First-principles data

monoclinic Zr2TiSnS8 (P2/m), +1.5% uniaxial strain along [100], other dimensions held by PBE+D3(BJ) => average distance from each atom to its closest neighbor 2.516 Å, shortest bond length from Ti to its first coordination sphere 2.453 Å, longest Ti bond length in the first coordination shell 2.487 Å
cubic SnSe (Fm-3m), on the lattice of GeSe by DFT-LDA => average distance from each atom to its closest neighbor 2.758 Å, Sn-site bond length averaged over the 6 nearest neighbours 2.758 Å
rhombohedral TaNbC2 (R-3m), +3% uniaxial strain along [11-20] by r²SCAN => calculated band-gap energy 0.00 eV
rhombohedral SiC (R-3m), -1.6% uniaxial strain along [11-20] by AM05 => total energy per atom referenced to zero strain 3.950 meV atom⁻¹, uniaxial stress σ (positive in tension) -7.250 GPa
AlB4N5 (Cm), at 12 GPa by rev-vdW-DF2 => calculated band-gap energy 1.74 eV
NbMoS4, sheet, +3% uniaxial strain in its plane, at right angles to a shortest lattice vector, other dimensions held by PW91 => density of electronic states g(E) within roughly 0.2 eV on either side of the Fermi level 0.478 states/eV per atom, total energy per atom referenced to zero strain 9.290 meV atom⁻¹, in-plane uniaxial stress (+ tensile, − compressive) 3.223 N/m
B1 InN by rSCAN => atomic volume 12.6 Å³ per atom; vs measured: InN (P63mc): volume = 15.39 Å³/atom (diffraction)
trigonal InAlAs2 (P3m1) by PET-MAD-S 1.6 (machine-learned potential) => Hill shear modulus 31.56 GPa, modulus of elasticity (Hill average) 81.01 GPa, elastic stiffness coefficient c11 107.4 GPa, elastic stiffness coefficient c12 46.32 GPa, elastic stiffness coefficient c13 30.65 GPa, elastic stiffness coefficient c33 131.2 GPa
Ba2TiSnO6 (Pmm2), +1% biaxial strain in the (010) plane, other dimensions held by GGA-PBEsol => calculated minimum direct band gap 2.430 eV
Sc2AlN3 (P-3m1) by DFT-LDA => atomic volume 10.0 Å³ per atom
low quartz (SiO2) by PET-MAD-S 1.6 (machine-learned potential) => atomic volume 12.6 Å³ per atom; vs measured: volume = 12.56 Å³/atom (298 K, diffraction)
orthorhombic Na2MnCl4 (Pbam), spins ferromagnetic by r²SCAN => net magnetization 0.71 μ_B/atom